Simulation summary

HfCu2Ba2SeS4 [C2/m, no. 12]; r2SCAN; mean nearest-neighbour distance of S 2.313 Å; mean nearest-neighbour distance of Se 2.444 Å
ZnTaGe2 [P4/nmm, no. 129]; PET-OMat-S (machine-learned potential) (remark: without LO-TO splitting); highest Γ-point phonon frequency 222 cm^-1
SmSb2O4Br [P4/mmm, no. 123]; MACE-MPA-0 (machine-learned potential); ΔEf -2.10 eV atom⁻¹
ZnIrBa2N [P4/mmm, no. 123], uniaxial [110] strain of +2%; HISS; calculated band-gap energy 0.00 eV
ZnMn3S2Te2 [R3m, no. 160], constrained to the Cd3ZnS2Te2 lattice; HSE06; magnetic moment 1.88 μB per atom
BiSrPO6 [P312, no. 149]; PBEsol; frequency of the lowest Γ-point optical mode (negative values denote imaginary frequencies) 110.1 cm^-1; average ε∞ 4.402; static refractive index n(0) averaged over directions 2.098; birefringence (ne − no) -0.463
Cu4Cd2SiGeS8 [Pm]; PBEsol; K0 82 GPa
Ru2B [Pnnm, no. 58]; r2SCAN+SOC; volume per atom 11.7 A^3/atom
In2MgGeO6 [R-3, no. 148]; PBEsol; θD from the mean sound velocity 529.9 K
rock-salt MgSe, +3.6% [001] uniaxial strain, lateral dimensions fixed; PBEsol; static dielectric constant 22.6
W2ZrTa3 [P4/mmm, no. 123], uniaxial [001] strain of +1%; PBEsol; volume per atom 17.6 A^3/atom
Ti2BaP2 [I4/mmm, no. 139]; r2SCAN; basal-plane ρe-ph at 300 K 34.00 μΩ·cm; phonon resistivity ρph parallel to c at T = 300 K 73.77 μΩ·cm; electron-phonon coupling strength λ 0.502; conduction-electron mean free path at 300 K 3.921 nm
wolframite-type MgWO4 [P2/c], +1% biaxial strain in the (001) plane; HSE06; unit-cell edge length a 4.738 Å; b-axis lattice constant 5.742 Å; cell parameter along the c axis 4.886 Å; mass density 6.801 g cm⁻³; average nearest-neighbour interatomic distance 1.868 Å; shortest O nearest-neighbour distance 1.784 Å; vs lab value: MgWO4 (wolframite, P2/c): a = 4.689, b = 5.675, c = 4.928 Å (powder x-ray diffraction, on the paper's own axes); unstrained MgWO4 (P2/c): density = 6.89 g/cm³
chalcopyrite InAgTe2, uniaxial [110] strain of +0.75%; PBEsol; frequency of the lowest Γ-point optical mode (negative values denote imaginary frequencies) 30.61 cm^-1
CuNb2O6 [P-1]; PBEsol (remark: not the ground state); volume per atom 12.4 A^3/atom; vs lab value: CuNb2O6 (Pbcn): volume = 11.26 Å³/atom (diffraction)
Al2Mo3W3 [Pmm2, no. 25]; TM; DOS within ~0.2 eV of EF 0.440 states/eV per atom